Computed values

When Sn₆Ge₅Si [P3m1, no. 156] is calculated with SevenNet-l3i5 (machine-learned potential), the bulk modulus is 47 GPa.

When Ni₃Ga [I4/mmm, no. 139] is calculated with CHGNet 0.3.0 (machine-learned potential) (remark: doubtful: it relaxed to a cell whose proportions differ from the given one's by over 8%), the bulk modulus is 174 GPa.

When BaLuTe₂H [P4/mmm, no. 123] (on the lattice of BaLuTe2F) is calculated with HSE06 (remark: doubtful: the differences between the cells may be largely numerical noise or rounding), the bulk modulus is 37 GPa.

We ran PET-OMAD-S (machine-learned potential) on Zn₈S₅Se₂Te [P3m1, no. 156] and found that its bulk modulus is 68 GPa.

We ran EAM (force field) on TaPd2Ni [I4/mmm] (remark: doubtful: it relaxed to a cell whose proportions differ from the given one's by over 8%) and found that its bulk modulus is 212 GPa.

We ran PBEsol on HfCrN [P4/nmm, no. 129] and found that its bulk modulus is 269 GPa.

When rutile-type ruthenium(IV) oxide is calculated with PBEsol, the bulk modulus is 285 GPa. Measurements on RuO2 (P42/mnm) find a bulk modulus of 270 GPa.

When ScSbTe [P4/nmm, no. 129] is calculated with PBEsol, the bulk modulus is 72 GPa.

When C₆H₂₈N₆S₆Ge₂ [P-1, no. 2] is calculated with MACE-MPA-0 (machine-learned potential), the bulk modulus is 15 GPa.

When YMgAl₄ [F-43m, no. 216] is calculated with MACE-MPA-0 (machine-learned potential), the bulk modulus is 72 GPa.

We ran optB86b-vdW on ZrOs₂Sn [Fm-3m, no. 225] and found that its bulk modulus is 229 GPa.

We ran PBEsol on Ni₁₂InSi₃ [P4/mmm, no. 123] and found that its bulk modulus is 221 GPa.

When Mn2CrSnS6 [R3] is calculated with SevenNet-0 (machine-learned potential), the bulk modulus is 44 GPa.

When Hf2ZrTiN4 [Pmmm] is calculated with HSE06, the bulk modulus is 283 GPa.

When Cs₂NpI₆ [Fm-3m, no. 225] is calculated with MACE-MPA-0+D3(BJ) (machine-learned potential), the bulk modulus is 12 GPa.

When Ti₃Al (trititanium aluminide) [Pm-3n, no. 223] is calculated with PET-OMat-S (machine-learned potential), the bulk modulus is 105 GPa. In the lab, Ti3Al (P63/mmc) shows a bulk modulus of 113 GPa.

When La3Sn4Ge2 [C2/m] is calculated with MACE-MPA-0 (machine-learned potential), the bulk modulus is 54 GPa.

We ran PBEsol on AgAu₃Ga₄O₈ [R-3m, no. 166] and found that its bulk modulus is 169 GPa.

We ran r²SCAN on LaPd₆As [P4/mmm, no. 123] and found that its bulk modulus is 134 GPa.

When LuS2 [C2/m] is calculated with MACE-MPA-0 (machine-learned potential), the bulk modulus is 79 GPa.

We ran r²SCAN on Co₃Mo₂Al [P4/mmm, no. 123] (on the lattice of Ti3Mo2Al) and found that its bulk modulus is 58 GPa.

When MoNbV₂C₃ [R3m, no. 160] is calculated with MACE-MPA-0 (machine-learned potential), the bulk modulus is 289 GPa.

When Ti₃Co₂Al₃ [P-62m, no. 189] is calculated with PBEsol, the bulk modulus is 148 GPa.

When Al3Se2S [P3m1] (on the lattice of Ga3Se2S) is calculated with r2SCAN+D3(BJ), the bulk modulus is 38 GPa.

We ran PBEsol on TaP (tantalum phosphide) [Fm-3m, no. 225] and found that its bulk modulus is 199 GPa. In experiments on TaP (I41md), the bulk modulus is 225 GPa (synchrotron XRD in a diamond anvil cell).

We ran PET-OMat-S (machine-learned potential) on Ti₈Fe₂InGa₅ [I4/mmm, no. 139] (remark: doubtful: the cell is unstable against strain in DFT) and found that its bulk modulus is 119 GPa.

When PtAu₄Mg₄ [I4/mmm, no. 139] is calculated with EAM (force field) (remark: doubtful: it relaxed to a cell whose proportions differ from the given one's by over 8%), the bulk modulus is 88 GPa.

We ran PBEsol on Sc6In2N [Fm-3m] and found that its bulk modulus is 81 GPa.

We ran r²SCAN on Mg3ZnSTeSe2 [Amm2] and found that its bulk modulus is 50 GPa.

We ran r²SCAN on PdCu₂In₂ [R-3m, no. 166] and found that its bulk modulus is 112 GPa.

We ran HSE06 on TiW₂Al₂ [P4/mbm, no. 127] and found that its bulk modulus is 199 GPa.

We ran MACE-MPA-0 (machine-learned potential) on HfNiSiAs [P4/nmm] and found that its bulk modulus is 136 GPa.